DFT results

r²SCAN+rVV10 gives Cd3Mo(H2PO3)8·4H2O (P1) a compression modulus of 35 GPa.

r²SCAN predicts that Cu2ZnSnSe3S (P1) has a compression modulus of 67 GPa.

r²SCAN predicts that Pt4Zn3Al (I4/mmm) has a compression modulus of 200 GPa.

In the lab, CuInSe2 (I-42d) shows a bulk modulus of 72 GPa (X-ray diffraction in a diamond anvil cell). r²SCAN+rVV10 gives CuAu-ordered CuInSe2 a compression modulus of 65 GPa.

r²SCAN+rVV10 predicts that AgZnInSe3 (I-42d) has a compression modulus of 59 GPa.

r²SCAN+rVV10 predicts that Th4Ge3N2 (C2/m) has a compression modulus of 75 GPa.

r²SCAN+rVV10 gives Mg2Ag5Cd (P4/mmm) a compression modulus of 89 GPa.

r²SCAN gives ErPdGa (Pnma) a compression modulus of 109 GPa.